Simulation summary

At the DFT (PBEsol) level, Ba3Al4O9 (R-3m, no. 166) shows a mean atomic volume of 11.7 Å3/atom.

According to rVV10, ordered In0.75Ga0.25Te0.5S0.5 (Cm, no. 8) has a mean atomic volume of 31.6 Å3/atom.

At the DFT (PBEsol) level, Hf2Ti3VN6 (P-3m1, no. 164) shows a mean atomic volume of 9.9 Å3/atom.

At the DFT (r2SCAN) level, ordered In0.25Al0.25Ga0.5Sb (Amm2, no. 38) shows a mean atomic volume of 30.5 Å3/atom.

According to DFT (PBEsol), ordered Cd0.4Mg0.6S0.6Se0.4 (Imm2, no. 44) has a mean atomic volume of 24.7 Å3/atom.

At the DFT (r2SCAN) level, Zr2N (R-3m, no. 166) shows a mean atomic volume of 16.4 Å3/atom.

According to HSEsol+SOC, YPd3P (I4mm, no. 107) has a mean atomic volume of 16.8 Å3/atom.

According to r2SCAN+rVV10, FrRb3TeSe (I212121, no. 24) has a mean atomic volume of 48.9 Å3/atom.

According to hybrid DFT (HSE06), NiZrF6 (Fm-3m) (-1.5% biaxial strain in the (001) plane) has a mean atomic volume of 15.7 Å3/atom.

At the optPBE-vdW level, V2MoRuN2 (C2, no. 5) shows a mean atomic volume of 11.3 Å3/atom.

Measurements on unstrained ZnS (F-43m) find a volume of 20.51 Å³/atom (diffraction). At the Stillinger-Weber (force field) level, zinc-blende ZnS ([110] axis strained uniaxially by +1%) shows a mean atomic volume of 19.8 Å3/atom.

At the MACE-MPA-0 (machine-learned potential) level, ZrAgAl (P-6m2, no. 187) ([0001] axis strained uniaxially by -1.5%) shows a mean atomic volume of 18.7 Å3/atom.

At the DFT-LDA level, Al4Se3S2 (C2/m, no. 12) shows a mean atomic volume of 18.9 Å3/atom.

When unstrained RbMgCl3 (P63/mmc) is measured, the volume is 25.54 Å³/atom (diffraction). At the DFT (PBEsol) level, cubic RbMgCl3 (+1% biaxial strain parallel to (110)) shows a mean atomic volume of 24.9 Å3/atom.

At the DFT-LDA level, ordered In0.5Ga0.5Se0.5Te0.5 (P3m1, no. 156) shows a mean atomic volume of 28.3 Å3/atom.

According to PET-MAD-S 1.6 (machine-learned potential), MgZrZn2 (P4/mmm, no. 123) has a mean atomic volume of 18.0 Å3/atom.

Experiment gives unstrained TiS2 (C2/m) a volume of 39.12 Å³/atom (diffraction). According to DFT (r2SCAN), cubic TiS2 (Fd-3m, no. 227) (-0.75% biaxial strain parallel to (110)) has a mean atomic volume of 19.5 Å3/atom.

According to DFT (r2SCAN), MoCu3 (Fm-3m) has a mean atomic volume of 12.6 Å3/atom.

At the PET-OMat-S (machine-learned potential) level, Na2LiTlCl6 (Fm-3m, no. 225) shows a mean atomic volume of 26.7 Å3/atom.

At the PET-OMat-S (machine-learned potential) level, ordered InAs0.25P0.75 (Cm, no. 8) shows a mean atomic volume of 27.2 Å3/atom.

According to hybrid DFT (HSE06), TiRh2 (Cmmm, no. 65) has a mean atomic volume of 14.1 Å3/atom.

In experiments on WSe2 (P63/mmc) at ambient pressure, the volume is 20.26 Å³/atom (diffraction). At the PET-OMat-S+D3(BJ) (machine-learned potential) level, 2H-WSe2 (P63/mmc) (at 1 GPa) shows a mean atomic volume of 19.6 Å3/atom.

According to rVV10, VSn2S5Se (P3m1, no. 156) has a mean atomic volume of 22.4 Å3/atom.

At the SevenNet-0 (machine-learned potential) level, Sn7STe6 (R-3m, no. 166) shows a mean atomic volume of 31.7 Å3/atom.